DD-r²SCANH predicts that NbAg3S4 (space group P-43m) has a calculated smallest direct gap of 3.582 eV.
MN12-SX predicts that Ca2LaNbO6 (space group I4/m) has a calculated smallest direct gap of 4.863 eV.
r²SCAN predicts that NaRbTeCl6 (space group P312) (-3.6% strain applied along the [1-100] axis) has a calculated smallest direct gap of 3.441 eV.
B3LYP predicts that AlTlZnSe3Te (space group P1) ((001)-plane biaxial strain: -1.5%) has a calculated smallest direct gap of 1.526 eV, an energy relative to the unstrained cell of 2.360 meV/atom and a mean in-plane stress, positive in tension of -0.864 GPa.
HSE gives RhVGe (space group F-43m) (with the lattice vectors of VCoGe) a calculated smallest direct gap of 1.850 eV.
DFT-LDA gives SnZnF6 (space group R-3) (+3% (0001) biaxial strain, out-of-plane dimension fixed) a calculated smallest direct gap of 3.702 eV.
HSE gives SiO2 (space group P6_322) a calculated smallest direct gap of 7.356 eV. In experiments on SiO2 (P42/mnm), the optical gap is 8.75 eV (single crystal, 290 K, optical absorption threshold).
r²SCAN gives AlGa2Y2N5 (space group R3m) a calculated smallest direct gap of 2.039 eV.
optB88-vdW predicts that ZnCdMg4S6 (space group P2/m) has a calculated smallest direct gap of 1.718 eV.
B3LYP gives ordered CdS0.8Se0.2 (space group R3m) (at 8 GPa) a calculated smallest direct gap of 2.117 eV.
HSE gives MgSn5S4Te2 (space group P3m1) a calculated smallest direct gap of 1.256 eV and a hole mass (harmonic mean over directions) of 0.535 m_e.
r²SCAN+D3(BJ) predicts that 2H-WSe2 (-1% strain applied along the [0001] axis) has a calculated smallest direct gap of 1.589 eV. In the lab, unstrained WSe2 (2H, P63/mmc) shows a smallest direct gap of 1.73 eV.
GGA-PBEsol predicts that Pb2Sn2SeTe3 (space group R3m) (remark: doubtful: the gap is so narrow that the bands may be crossed or inverted) has a calculated smallest direct gap of 0.142 eV.
BLYP predicts that Al2NP (space group Pmn2_1) ((001)-plane biaxial strain: +1%) has a calculated smallest direct gap of 0.422 eV.
RS-DDH predicts that AgRbCl2 (space group P4/nmm) has a calculated smallest direct gap of 5.370 eV.
HSE predicts that ordered Mg0.5Zn0.5O (space group P3m1) (+2% (0001) biaxial strain, out-of-plane dimension fixed) has a calculated smallest direct gap of 3.259 eV. When Mg0.5Zn0.5O (alloy, P63mc) is measured, the band gap is 4.5 eV (film).